First-principles data

## CaNb2Ru3 in P4/mmm, Mo substituting for Nb, 1 in 8
r2SCAN+rVV10 results
energy of substitution: 1.46 eV

## PdLaGe$_2$, (001) surface slab, ~9 Å thick, outermost La replaced by Lu
HSE results
vacuum work function: 4.37 eV

## Pb$_4$SrSe$_5$ in Immm
HSE results
calculated energy band gap: 1.40 eV

## Al$_2$PBi in I$\bar{4}$2d
rSCAN results
volume per atom: 25.5 Å³ per atom

## (100)-oriented Al$_2$Ni$_2$Y surface in I4/mmm, d$_{slab}$ = 5.9 Å
HSE12s+SOC results
vacuum work function: 3.99 eV

## (11$\bar{2}$0)-oriented NiPtBa$_2$ surface in R3m, d$_{slab}$ = 6.5 Å
r²SCAN results
density of electronic states g(E) within roughly 0.2 eV on either side of the Fermi level: 0.622 states/eV per atom
spin polarisation of the electronic states near the Fermi level: -10.38 %
max. atomic spin moment m$_s$: 0.639 μ_B

## (001)-oriented AlY surface in Cmcm, d$_{slab}$ = 11.0 Å
GGA-PBEsol results
density of electronic states g(E) within roughly 0.2 eV on either side of the Fermi level: 0.858 states/eV per atom

## SnSSe in C2/c
LDA results
remark: doubtful: it includes the strain energy of another functional's geometry
formation energy from the elements: -0.43 eV atom⁻¹

## ordered HfSe$_{0.5}$Te$_{1.5}$ in P$\bar{3}$m1
optPBE-vdW results
volume per atom: 30.8 Å³ per atom

## Zn$_2$CdSTe$_2$ in Imm2
r²SCAN results
calculated energy band gap: 1.17 eV

## Ni$_{14}$MoGe in P4/mmm, neutral missing Ni atom (site 2 of 5), 32-atom supercell
GGA-PBEsol results
average outward displacement of the defect's nearest neighbors: -0.020 Å
maximum host-atom displacement: 0.050 Å

## (110)-oriented AgLuCs$_2$F$_6$ surface in Fm$\bar{3}$m, d$_{slab}$ = 6.4 Å
HSE results
ionisation energy: 7.51 eV

## ordered PbS$_{0.25}$Se$_{0.25}$Te$_{0.5}$ in C2/m
GGA-PBEsol results
remark: doubtful
directional harmonic mean hole mass ⟨1/m$_h$*⟩⁻¹: 0.106 m_e

## Pd$_8$Pt in I4/mmm
HSE results
density of electronic states g(E) within roughly 0.2 eV on either side of the Fermi level: 1.374 states/eV per atom

## (100)-oriented SnInPd$_3$ surface in C2/m, d$_{slab}$ = 19.4 Å
r²SCAN results
specific surface energy: 0.91 J m-2

## Tl3SeF in P21/m, (100) surface, 15.2 Å film
GGA-PBEsol results
ionisation energy: 3.73 eV

## ZrYP$_2$ in R$\bar{3}$m, neutral native Zr interstitial, 28-atom supercell
r2SCAN+D3(BJ) results
density of electronic states g(E) within roughly 0.4 eV on either side of the Fermi level: 0.365 states/eV per atom

## hexagonal Ge$_2$Bi$_2$Te$_5$ in P$\bar{3}$m1, neutral missing Te atom (next to 3 Ge), 36-atom supercell, elemental reference states
MS2 results
remark: doubtful: it includes the strain energy of another functional's geometry
ΔE$_f$: 1.96 eV

## GaZn$_2$NO$_2$ in Cmc2$_1$
GW (G₀W₀@r2SCAN) results
calculated widest band gap in the vicinity of the Fermi level: 2.102 eV
calculated energy gap between occupied and unoccupied states: 2.102 eV

## Ba9SrCa2 in P4/mmm, neutral Ba-on-Ca antisite, 24-atom cell
r²SCAN results
average outward displacement of the defect's nearest neighbors: 0.074 Å
maximum host-atom displacement: 0.079 Å

## InAl4AsSb4 in R3m, Pb substituting for In, 1 in 4
r²SCAN results
energy of substitution: 1.23 eV

## (001)-oriented Sn$_2$Ca$_4$N surface in I4$_1$/amd, d$_{slab}$ = 14.3 Å
HSE results
density of electronic states g(E) within roughly 0.2 eV on either side of the Fermi level: 0.595 states/eV per atom

## RhCo2 in P4/nmm
SevenNet-l3i5 (machine-learned potential) results
volume per atom: 11.9 Å³ per atom

## (001)-oriented Pd$_3$V$_2$ surface in Cmcm, d$_{slab}$ = 6.5 Å
MS-B86bl results
remark: doubtful: it includes the strain energy of another functional's geometry
specific surface energy: 1.53 J m-2

## HfK$_2$TeO$_6$ in Fm$\bar{3}$m, substitutional Ta impurity at the Hf site, 1 in every 4 substituted
AM05 results
remark: doubtful: it includes the strain energy of another functional's geometry
energy of substitution: 2.06 eV

## CoLaGe$_3$ in I4mm, substitutional Sn impurity at the Ge site (5-fold site), 1 in every 15 substituted
HSE results
density of electronic states g(E) within roughly 0.4 eV on either side of the Fermi level: 0.286 states/eV per atom

## Pt$_2$TiScCa in I$\bar{4}$m2
SevenNet-0 (machine-learned potential) results
polycrystalline shear modulus in the Voigt-Reuss-Hill approximation: 10.73 GPa
Young's modulus (Voigt–Reuss–Hill average): 30.97 GPa
stiffness matrix element C11: 104.3 GPa
stiffness matrix element C12: 71.25 GPa
stiffness matrix element C13: 83.25 GPa
stiffness matrix element C33: 152.3 GPa

## (100)-oriented GaCuSr$_2$O$_3$S surface in P4/nmm, d$_{slab}$ = 7.7 Å
HSE12 results
calculated energy band gap: 1.59 eV
observed: bulk GaCuSr2O3S (P4/nmm): band gap = 2.43 eV (powder, diffuse reflectance)

## Cu3Au-type Ni$_3$Pt, substitutional Bi impurity at the Ni site, 1 in every 24 substituted
GGA-PBEsol results
density of electronic states g(E) within roughly 0.4 eV on either side of the Fermi level: 1.517 states/eV per atom
spin polarisation of the electronic states near the Fermi level: -46.92 %
max. atomic spin moment m$_s$: 0.704 μ_B

## InCuSeS in P1
r²SCAN results
formation energy from the elements: -0.57 eV atom⁻¹

## WO$_3$ in P$\bar{4}$2$_1$m, substitutional Sn impurity at the W site, 1 in every 8 substituted
r²SCAN results
remark: doubtful: the cells may differ in a second way, such as a distortion that only some of them made, so their differences needn't come from the stated change
unit-cell parameter c: 3.871 Å
relative change in volume per atom: 1.535 %

## MnFe3Al2B4 in Cm
MVS results
density of electronic states g(E) within roughly 0.4 eV on either side of the Fermi level: 0.391 states/eV per atom
spin polarisation of the electronic states near the Fermi level: -28.80 %
max. atomic spin moment m$_s$: 2.186 μ_B